1. TaRuCN (P3m1): r²SCAN E_form -0.2 eV/atom
2. B2 RhY: rev-vdW-DF2 E_form -0.9 eV/atom; vs experimental value: formation enthalpy -152 kJ/mol (298 K, high temperature calorimetry)
3. WSiC2 (P3m1): PBEsol E_form 0.2 eV/atom
4. K3AgCl4 (Pm-3m): PBE E_form -1.6 eV/atom
5. Ti2ZrC3 (I4/mmm): PET-OMAD-S (machine-learned potential) E_form -0.9 eV/atom
6. ordered Ta0.5Nb0.5Mo (Cmm2): r²SCAN E_form -0.1 eV/atom
7. B11 TiCu: LDA E_form -0.1 eV/atom; vs experimental value: formation enthalpy -0.115 eV/atom (powder, calorimetry)
8. HfWVC2 (R3m): SevenNet-0 (machine-learned potential) E_form -0.5 eV/atom
9. YAgSb2 (P4/nmm): PET-OMAD-S (machine-learned potential) E_form -0.7 eV/atom
10. Zr2RuC (P6_3/mmc): PBEsol E_form -0.5 eV/atom
11. GaAl2P2As (Cm): r2SCAN+D3(BJ) (remark: doubtful: it includes the strain energy of another functional's geometry) E_form -0.6 eV/atom
12. TiMoN (I-4m2): PBEsol E_form -0.9 eV/atom